DFT results

| formula | space group | case | method | remark | result | experimental value |
|---|---|---|---|---|---|---|
| antifluorite magnesium germanide | - | - | r²SCAN | - | isotropic shear modulus μ (Hill approximation) 50.09 GPa; Hill Young's modulus E_H 116.0 GPa; stiffness matrix element C11 125.2 GPa; stiffness matrix element C12 22.30 GPa; stiffness matrix element C44 49.20 GPa | shear modulus 46.9 GPa (single crystal, isotropic average of measured single-crystal elastic constants), C11 118 GPa (single crystal, 298 K, adiabatic), C12 23 GPa, C44 47 GPa (single crystal, 298 K, adiabatic) |
| cubic HgNi | Pm-3m | - | vdW-DF2 | - | average volume per atom 17.7 Å3/atom | HgNi (P4/mmm): volume 13.98 Å³/atom (diffraction) |
| Sn2PbSi | P-6m2 | -3% uniaxial strain along [0001] | r²SCAN | - | mean transverse strain ε_trans 0.719 % | - |
| CaTaO3 | R3c | - | HSE12 | - | calculated band gap 0.00 eV | - |
| TaVAsP | Imm2 | - | LDA | - | calculated band gap 0.00 eV | - |
| ScInGaN3 | P3m1 | +1.5% uniaxial strain along [0001] | MACE-MPA-0 (machine-learned potential) | - | average volume per atom 11.5 Å3/atom | - |
| FeAlO4 | P21/c | - | HSE06 | not the ground state; doubtful | calculated band gap 0.48 eV | - |
| SrTiN2 | R-3m | - | PET-OMAD-S (machine-learned potential) | - | enthalpy of formation -1.29 eV atom⁻¹ | - |
| tetragonal barium indate (Ba₂In₂O₅) | I-42m | - | r²SCAN | - | hole effective mass (harmonic mean over directions) 2.031 m_0 | - |
| double perovskite NaLa₂TaO₆ | - | -2.4% biaxial strain in the (010) plane | HSE06 | - | average volume per atom 13.5 Å3/atom | - |
| monoclinic Ag₂Ga₂SeSTe₂ | C2 | - | r²SCAN | - | average volume per atom 26.6 Å3/atom | - |
| tetragonal TiVC₂ | P4/mmm | - | LDA | - | DOS within ~0.4 eV of E_F 0.401 states/eV per atom; ΔE_mix vs. Fm-3m TiC and Fm-3m VC 11.34 meV per atom | - |
| rhombohedral Ba₄CaS₅ | R-3m | - | PBEsol | - | calculated band gap 1.95 eV | - |
| PtS | P42/mmc | -2.4% biaxial strain in the (110) plane | HSE06 | - | calculated band gap 1.81 eV | unstrained PtS (P42/mmc): band gap 1.4 eV (powder, diffuse reflectance) |
| tetragonal Cu₄Si | I4/m | +2.25% uniaxial strain along [001] | PBEsol | - | DOS within ~0.2 eV of E_F 0.267 states/eV per atom; E(ε) − E(0) 2.056 meV per atom; uniaxial stress σ (positive in tension) 2.719 GPa | - |
| niobium gallium carbide MAX phase | - | -1.5% biaxial strain in the (0001) plane | r²SCAN | - | DOS within ~0.2 eV of E_F 0.395 states/eV per atom; E(ε) − E(0) 5.751 meV per atom; half-trace of the in-plane stress tensor (compression negative) -4.476 GPa | - |
| orthorhombic ZrNb₃Ti₄Ge₄ | Amm2 | - | HISS | - | average volume per atom 16.5 Å3/atom | - |
| rhombohedral Ir₄Cu₃ | R3 | - | CHGNet 0.3.0 (machine-learned potential) | - | lowest optical phonon frequency at Γ (imaginary shown as negative) 30.58 cm^-1 | - |
| tetragonal V₂MnFeRu₄ | I4/mmm | - | PBEsol | - | average volume per atom 12.9 Å3/atom | - |
| BaMgC2O6 | R-3 | - | PBEsol | - | average volume per atom 12.1 Å3/atom | BaMgC2O6 (R32): volume 12.21 Å³/atom (diffraction) |
| monoclinic Ga₄N₃P | Cm | - | PBEsol | - | average volume per atom 13.3 Å3/atom | - |
| WTaTiC3 | P-6 | - | rev-vdW-DF2 | - | DOS within ~0.2 eV of E_F 0.932 states/eV per atom; isotropic shear modulus μ (Hill approximation) 133.6 GPa; Hill Young's modulus E_H 346.9 GPa; stiffness matrix element C11 475.6 GPa; stiffness matrix element C12 186.6 GPa; stiffness matrix element C13 135.9 GPa | - |
| orthorhombic Ge₂N₂O | Cmc2₁ | +2% uniaxial strain along [010] | MGGAC | - | calculated band gap 3.92 eV | - |
| monoclinic LuScIn₂N₄ | P2/m | - | mBEEF | - | enthalpy of formation -0.88 eV atom⁻¹ | - |
| monoclinic Na₂HOCl | P2₁/m | - | r²SCAN+D3(BJ)-ATM | - | lowest optical phonon frequency at Γ (imaginary shown as negative) 73.35 cm^-1; one-third of the trace of the high-frequency dielectric tensor 2.362; directionally averaged long-wavelength refractive index 1.537 | - |
| trigonal Al₃BP₃Sb | P3m1 | - | AM05 | - | DOS within ~0.2 eV of E_F 0.153 states/eV per atom | - |
| monoclinic MgCdS₂ | Pc | - | r²SCAN | - | average volume per atom 23.0 Å3/atom | - |
| LuSH | P63/mmc | - | PET-OMat-S (machine-learned potential) | - | enthalpy of formation -1.49 eV atom⁻¹ | - |
| rhombohedral Al₂BiSe | R-3m | - | rev-vdW-DF2 | - | enthalpy of formation -0.13 eV atom⁻¹ | - |
| tetragonal NbRhAl₂ | P4/mmm | - | PBEsol+DMFT | - | maximum long-time d-shell magnetic moment in the paramagnetic phase 0.096 Bohr magnetons; max. d-shell μ_inst 1.713 Bohr magnetons; quasiparticle mass enhancement 1.091 | - |
| Pb2HgO2I2 | C2/m | - | evGW0@r²SCAN | - | calculated E_g (direct) 3.159 eV | - |
| rhombohedral Zr₃TiS₈ | R-3m | at 4 GPa | rVV10 | - | calculated band gap 0.00 eV | - |